We ran derived from G0W0 from HSE06 on Sr₂(HF₂)F₅ in P3̄m1 (start: HSE06) and found that its G0W0 correction to the HSE06 band gap is 3.52 eV.

We ran r2SCAN+U on Be2WMoO8 in P3221 and found that its bulk modulus B is 15 GPa.

In the lab, Ag2CO3 (P21/m) shows an optical gap of 2.36 eV (from a Tauc plot for an indirect gap, at an unstated temperature, by diffuse reflectance, on a powder). We ran hybrid DFT (HSE06) on α-silver(I) carbonate and found that its calculated VBM–CBM gap is 2.07 eV.

We ran DFT (r2SCAN) on LuScNi₂ in Fm3̄m and found that its bulk modulus B is 110 GPa.

We ran hybrid DFT (HSE06) on laurionite-type barium hydroxide chloride and found that its calculated VBM–CBM gap is 6.65 eV.

We ran rev-vdW-DF2 on LiSnN in P6₃mc and found that its formation energy from the elements is -0.28 eV/atom.

When Na2ZnSiS4 in Pmn21 is calculated with r2SCAN+rVV10, the total magnetic moment per atom is 0.00 Bohr magnetons per atom.

We ran DFT (r2SCAN) on SrUTi2O6 in C2 and found that its total magnetic moment per atom is 0.22 Bohr magnetons per atom.

We ran DFT-PBE on YMoC₂ in Pnma and found that its formation energy from the elements is -0.27 eV/atom.

When Cs₂MnFeAs₂ in P4̄m2 is calculated with r2SCAN+rVV10, the formation energy from the elements is -0.46 eV/atom.

When BaCrI₄ in I4/mcm is calculated with DFT-PBE, the maximum local magnetic moment is 3.64 μ_B, the saturation magnetic polarisation J_s is 0.00 T and the energy gain of the FM state over the most stable alternative spin configuration is -8.7 meV per magnetic atom.

When Sr₂FeRuO₆ in I4/m is calculated with r2SCAN+U, the total magnetic moment per atom is 0.00 Bohr magnetons per atom.